Calculated properties

Formula & Symmetry & System & experiment & Theory & Remark & Calculated minimum direct band gap [eV] \\
\hline
silver platinum chloride Ag2PtCl6 & Fm-3m & in the K2PtCl6 lattice & - & HSE06@PBE & - & 3.030 \\
InAlPAs & P3m1 & - & - & GGA-PBE & - & 1.256 \\
chalcopyrite LiGaSe$_2$ & - & - & band gap = 3.4 eV (powder, optical band gap) & HSE & - & 3.224 \\
Al1 In1 P2 & P-4m2 & under uniaxial strain of -0.8% in the [110] direction & Al0.5In0.5P (alloy, F-43m): smallest direct gap = 2.69 eV (film, 5 K) & HSE & - & 2.519 \\
MgAl2O4 spinel & Fd-3m & - & - & WC & - & 5.212 \\
cubic BaF2 & Fm-3m & at 2 GPa & BaF2 (fluorite, Fm-3m) at ambient pressure: smallest direct gap = 11.0 eV (single crystal, Γ15-Γ1 interband transition, above exciton peak, reflection spectra) & GW (G0W0 from PBEsol) & - & 10.05 \\
rocksalt BaTe & Fm-3m & +2% biaxial strain in (110), no Poisson relaxation & - & LDA & - & 1.726 \\
As1 Ga4 P3 & P-4m2 & - & - & HSE06@PBE & - & 2.198 \\
cristobalite-type BPO$_4$ & I-4 & at 3 gigapascals & - & PBE0@PBE & - & 10.79 \\
zinc-blende GaP & F-43m & - & smallest direct gap = 2.78 eV (zincblende, 300 K, at zone centre) & HSE06@PBE & - & 2.804 \\
Al2 As1 In1 P2 & P3m1 & constrained to the InGa$_2$P$_2$As lattice & - & GGA-PBEsol & - & 1.633 \\
gamma-CuBr & - & at 1.5 gigapascals & CuBr (zinc blende, F-43m) at ambient pressure: band gap = 3.07 eV (0 K, direct) & PBE+D3 & - & 1.038 \\
Mg2GeO4 & Fd-3m & +2.25% biaxial strain in the (001) plane & Mg2GeO4 (spinel, Fd-3m): optical gap = 5.1 eV (film, spectroscopic ellipsometry) & GGA-PBEsol & - & 3.020 \\
S1 Te1 Zn2 & P-4m2 & +3.6% biaxial strain in (001), no Poisson relaxation & - & HSE06@PBE & - & 1.728 \\
hexagonal ZnTe & P6$_3$mc & at 1.5 gigapascals & ZnTe (P63mc): band gap = 2.3 eV (nanostructure, micro-photoluminescence of single nanowires at room temperature) & GLLB-SC & - & 2.301 \\
Pb2 S1 Se1 & P3m1 & - & PbS0.5Se0.5 (alloy, Fm-3m): band gap = 0.33 eV (300 K) & HSE & - & 1.175 \\
As2 Cd1 & I4$_1$22 & - & - & PBE+D3 & doubtful: the gap is so narrow that the bands may be crossed or inverted & 0.767 \\
GaBAs2 & P-4m2 & - & - & GW (G0W0 from PBE) & - & 1.232 \\
Al1 Ga1 N2 & R3m & - & - & PBE0@PBE & - & 4.648 \\
Al1 As1 & - & +1% strain along [111], no Poisson relaxation & unstrained Al1 As1 (zincblende, F-43m): smallest direct gap = 3.14 eV (300 K, transmission) & GW (G0W0 from PBE) & - & 2.865 \\
Mg1 Se2 Zn1 & P3m1 & - & - & HSE03 & - & 2.594 \\
β-cristobalite SiO$_2$ & I-42d & +3% biaxial strain parallel to (001) & unstrained SiO2 (P42/mnm): optical gap = 8.75 eV (single crystal, 290 K, optical absorption threshold) & GW (G0W0 from PBE) & - & 8.841 \\
As1 Ga1 & - & under uniaxial strain of -2.4% in the [110] direction & unstrained As1 Ga1 (zincblende, F-43m): band gap = 1.43 eV & rSCAN & - & 0.852 \\
K1 Li1 Te1 & P4/nmm & - & - & GW (G0W0 from PBEsol) & - & 3.822 \\
zincblende AlP & - & - & smallest direct gap = 3.6 eV (298 K) & GW (G0W0 from PBE) & - & 4.215 \\
beta-HgS & F-43m & constrained to the CdS lattice & HgS (F-43m): optical gap = 0.54 eV (film, absorption edge from transmission and reflection) & PBE0 & - & 1.195 \\
α-BeSO$_4$ & - & +2% biaxial strain parallel to (001) & - & HSE06@PBE & - & 9.079 \\
brucite (MgH$_2$O$_2$) & - & +3% biaxial strain parallel to (0001) & - & HSE06@PBE & - & 6.104 \\
otavite (CdCO3) & R-3c & +0.75% uniaxial strain along [0001] & - & HSE & - & 5.634 \\
rocksalt BaS & - & at 2 gigapascals & BaS (NaCl type, Fm-3m) at ambient pressure: smallest direct gap = 3.94 eV (single crystal, 2 K, direct gap at X point) & GW (G0W0 from PBEsol) & - & 3.383 \\
rocksalt RbH & Fm-3m & - & band gap = 4.91 eV (powder, optical transmission) & GW (G0W0 from PBE) & - & 5.216 \\
Cd1 Te2 Zn1 & P-4m2 & - & - & GW (G0W0 from PBEsol) & - & 1.594 \\